Calculations on CaRhFeP2 [I-4m2] with MACE-MPA-0 (machine-learned potential) yield a c44 of 54.21 GPa, a Hill-averaged Poisson ratio of 0.185, a longitudinal sound speed in the polycrystalline material of 5.072 km s⁻¹, a transverse sound velocity vt of the polycrystalline aggregate of 3.153 km s⁻¹ and a θD from elastic constants of 418.3 K.
With PET-OMat-S (machine-learned potential), we obtain for Li2MgZnN2 [R3m] a c44 of 97.26 GPa, a Hill-averaged Poisson ratio of 0.199, a longitudinal sound speed in the polycrystalline material of 7.698 km s⁻¹, a transverse sound velocity vt of the polycrystalline aggregate of 4.718 km s⁻¹ and a θD from elastic constants of 715.0 K.
Calculations on Mn4Ni5 [No. 139] with r²SCAN+rVV10 (remark: not the ground state) yield a density of states N(E) averaged over approximately EF ± 0.2 eV of 0.617 states/eV per atom, a spin polarisation near the Fermi level of -46.16 % and a largest atomic spin magnetic moment of 3.677 μB.
With PET-OMAD-S (machine-learned potential), we obtain for SrInAs [No. 187] (remark: doubtful: the cell is unstable against strain in DFT) a c11 of 54.01 GPa, a c12 of 73.24 GPa, a c13 of 17.36 GPa, a c33 of 48.70 GPa and a c44 of 18.79 GPa.
Calculations on Cd3Zn4Te7 [No. 8] with HSE06 yield a computed Eg of 1.8 eV.
Calculations on Rb4MoS4 [No. 215] (shear strain of +3.6% between the [110] and [001] directions) with WC yield a magnetization M of 0.2 μB/atom.
Calculations on beryllium silicon nitride (BeSiN2) [No. 156] with PBEsol yield an atomic volume of 8 A^3/atom. As measured, BeSiN2 (Pna21) has a volume of 8.36 Å³/atom (diffraction).
With LDA, we obtain for Hg3Zn5S5Se3 [P3m1] (remark: doubtful: it includes the strain energy of another functional's geometry) a ΔHf of -0.6 eV/atom.
With r²SCAN+rVV10, we obtain for MnC18N5H16O4 [No. 2] (+1.5% [001] uniaxial strain) a min. optical phonon freq. at Γ (imag. as negative) of 42.14 cm⁻¹.
With HSE06, we obtain for MgPb2ZnS4 [No. 82] an atomic volume of 27 A^3/atom.
With rVV10, we obtain for Mn3FePt4 [No. 123] (remark: not the ground state) a c13 of 147.4 GPa, a c33 of 240.3 GPa, a c44 of 96.07 GPa, a largest atomic spin magnetic moment of 3.837 μB, a magnetocrystalline anisotropy energy (MAE, easy axis positive) of 1.796 meV per atom and a Ku of 19.07 MJ/m³.
With HSEsol, we obtain for PrAgAl3 [I4mm] an atomic volume of 20 A^3/atom.
Calculations on C14H12CoN2O10 [No. 2] (pressure: 8 GPa) with LDA+U yield a largest atomic spin magnetic moment of 0.000 μB.
With MEAM (force field), we obtain for Mn3Co4 [No. 139] an atomic volume of 11 A^3/atom.
Calculations on Zr3Ru4Ge4 [No. 71] with r2SCAN yield a mass density of 8.839 g cm⁻³, an average nearest-neighbor distance of 2.557 Å, a unit-cell parameter a of 3.933 Å, a unit-cell edge length b of 6.957 Å, a unit-cell parameter c of 13.30 Å and an average first-shell bond length around the Zr site of 2.922 Å.
With SCAN, we obtain for PbGeSi [No. 164] ((0001) biaxial strain, ε = -2.4%) a density of states N(E) averaged over approximately EF ± 0.2 eV of 0.355 states/eV per atom.